Within HISS, the (010) face of FeSbSe (P21/c) (film 9.0 angstroms in thickness) is found to have a calculated minimum direct energy gap of 1.317 eV.
An isolated sheet of SbSeCl (C2/m) (layer count 1) was studied in HISS, where its calculated minimum direct energy gap equals 2.287 eV and its harmonic mean of the directional hole effective masses equals 0.646 m₀.
The (001) surface of α-CsReO4 (I41/amd) (14.7 Å film) was studied in HSE06@PBE, where its calculated minimum direct energy gap equals 5.873 eV.
The (100) face of Mg2AgGaS4 (I-42m) (film 11.4 angstroms in thickness) was studied in HSE06, where its calculated minimum direct energy gap equals 2.660 eV.
An isolated sheet of LiYI4 (P2/m) (layer count 1) was studied in mTASK, where its calculated minimum direct energy gap equals 4.012 eV.
AgBGeO4 (I-4) was studied in optB86b-vdW, where its calculated minimum direct energy gap equals 2.205 eV.
The (11-20) face of Ga3AlAs3Sb (R3m) (film 10.2 angstroms in thickness) was studied in HSE06, where its calculated minimum direct energy gap equals 1.489 eV.
Within HISS+SOC, AgBiF4 (I41md) is found to have a calculated minimum direct energy gap of 4.672 eV and a harmonic mean of the directional hole effective masses of 1.722 m₀.
The (110) face of ThIrBi (F-43m) (film 4.8 angstroms in thickness) was studied in HSE06, where its calculated minimum direct energy gap equals 0.731 eV.
Within r²SCAN, Rb2AgBiCl6 (I4/m) is found to have a calculated minimum direct energy gap of 3.266 eV.
CdZn4SSe4 (I-4m2) was studied in PBEsol, where its calculated minimum direct energy gap equals 1.079 eV.
Within HSE06, the (110) face of Pb4SnS5 (I4/m) (film 19.7 angstroms in thickness) is found to have a calculated minimum direct energy gap of 0.894 eV.
Within r²SCAN, HgZn3S4 (P3m1) is found to have a calculated minimum direct energy gap of 1.275 eV.
The (100) face of Cd4ZnS4Te (I-4m2) (film 4.1 angstroms in thickness) was studied in BEEF-vdW, where its calculated minimum direct energy gap equals 1.363 eV.
Within HSE06, the (001) surface of SiSn (Fmmm) (21.9 Å film, hydrogen-capped) (remark: doubtful) is found to have a calculated minimum direct energy gap of 0.229 eV.
Within r²SCAN, the (100) face of Ga5As2Sb3 (I-4m2) (film 6.3 angstroms in thickness) is found to have a calculated minimum direct energy gap of 0.427 eV.
Within PBEsol+D3, the (010) surface of MgHg2SeTe2 (Cm) (9.0 Å film) is found to have a calculated minimum direct energy gap of 1.173 eV.
InAlAsSb (P3m1) was studied in HISS+SOC, where its calculated minimum direct energy gap equals 0.414 eV.
Within PBEsol, a (11-20)-oriented slab of Ga4AlN2P3 (roughly 7 angstroms thick, using the ordered phase's crystallographic axes, outermost phosphorus atoms replaced by arsenic) is found to have a calculated minimum direct energy gap of 1.129 eV.
The (100) surface of RbNa4I5 (C2/m) (13.4 Å film) was studied in r²SCAN, where its calculated minimum direct energy gap equals 3.924 eV.
The (11-20) surface of MgCd2Hg2Te5 (R3m) (6.9 Å film) was studied in r²SCAN, where its calculated minimum direct energy gap equals 1.574 eV.
GaO (Immm) was studied in HSE06, where its calculated minimum direct energy gap equals 3.025 eV.
Within PBEsol, the (001) face of YMoN3 (C2/c) (film 5.8 angstroms in thickness) is found to have a calculated minimum direct energy gap of 1.434 eV.
The (110) face of Cs2Ga2As2O (C2/m) (film 3.8 angstroms in thickness) was studied in HSE06, where its calculated minimum direct energy gap equals 2.036 eV.
The (11-20) face of KScSe2 (R-3m) (film 5.9 angstroms in thickness) was studied in r²SCAN, where its calculated minimum direct energy gap equals 1.528 eV.
Within r2SCAN+rVV10+SOC, the (001) face of LaAuS2 (Pmma) (film 11.5 angstroms in thickness) is found to have a calculated minimum direct energy gap of 1.021 eV.
An isolated sheet of Hf4SnSe9Te (Cm) (2 ML) was studied in r2SCAN+D3(BJ), where its calculated minimum direct energy gap equals 0.681 eV.
The (110) surface of Pb2SSe (I41/amd) (8.5 Å film) was studied in HSE06, where its calculated minimum direct energy gap equals 1.933 eV. As measured, bulk PbS0.5Se0.5 (alloy, Fm-3m) has a band gap of 0.33 eV (300 K).
PoGa2Se4 (I4/m) was studied in HSE06, where its calculated minimum direct energy gap equals 2.600 eV.
Within HISS, the (010) face of double perovskite La2ZnPtO6 (film 11.4 angstroms in thickness) is found to have a calculated minimum direct energy gap of 2.653 eV.
InGaAl3Sb5 (Imm2) was studied in LDA, where its calculated minimum direct energy gap equals 0.517 eV.
The (010) face of Cd3S2Se (Cc) (film 3.6 angstroms in thickness) was studied in HSE06, where its calculated minimum direct energy gap equals 2.866 eV.